{"formula": "trigonal BeS (beryllium sulfide)", "sg": "No. 164", "xc": "M06-SX", "computed band gap Eg [eV]": 4.88, "lab value": "BeS (F-43m): band gap 5.5 eV"}
{"formula": "monoclinic Zr4AsSe5", "sg": "No. 12", "case": "(001)-plane biaxial strain: +2.4%", "xc": "HSE12", "computed band gap Eg [eV]": 0.00}
{"formula": "trigonal Ni5BiIn9", "sg": "No. 157", "xc": "PET-OMat-S (machine-learned potential)", "C44 [GPa]": 8.67, "ν_VRH": 0.400, "longitudinal sound speed in the polycrystalline material [km s⁻¹]": 3.262, "polycrystalline shear wave velocity [km s⁻¹]": 1.333, "θD from the mean sound velocity [K]": 164.0}
{"formula": "orthorhombic MnInSi", "sg": "No. 62", "xc": "GGA-PBEsol", "formation enthalpy [eV per atom]": 0.18}
{"formula": "tetragonal Sm4SbSe3", "sg": "No. 139", "xc": "GGA-PBEsol", "magnetic moment [μB/atom]": 2.87}
{"formula": "TaW3", "sg": "Immm", "case": "-1.5% biaxial strain in the (100) plane", "xc": "GGA-PBEsol", "average volume per atom [Å^3/atom]": 15.8}
{"formula": "orthorhombic TaGe2 (tantalum digermanide)", "sg": "No. 62", "case": "ε_[100] = +0.5%, uniaxial", "xc": "PET-OMAD-S (machine-learned potential)", "energy relative to the unstrained structure [meV atom⁻¹]": 0.255, "uniaxial stress (tension positive) [GPa]": 0.981}
{"formula": "tetragonal AgHgCdSiS4", "sg": "No. 82", "xc": "MACE-MPA-0 (machine-learned potential)", "remark": "doubtful: it relaxed to a cell whose proportions differ from the given one's by over 8%", "bulk modulus [GPa]": 35}
{"formula": "orthorhombic Cr2HgN", "sg": "No. 59", "xc": "GGA-PBEsol", "average volume per atom [Å^3/atom]": 12.7}
{"formula": "rock-salt TiC", "sg": "Fm-3m", "case": "-0.5% uniaxial strain along [110]", "xc": "PET-OMAD-S (machine-learned potential)", "average volume per atom [Å^3/atom]": 9.9, "lab value": "unstrained TiC (Fm-3m): volume 10.13 Å³/atom (diffraction)"}
{"formula": "tetragonal ordered Ba1.5Ca0.5Ti2O5", "sg": "No. 139", "case": "lattice parameters set to Ba3EuTi4O10 values", "xc": "GGA-PBEsol", "mean NN distance [Å]": 2.129, "average distance from the Ca site to its 12 nearest neighbors [Å]": 2.801}
{"formula": "tetragonal CaCrCoC2", "sg": "No. 119", "xc": "MS-PBEl", "magnetic moment [μB/atom]": 0.28}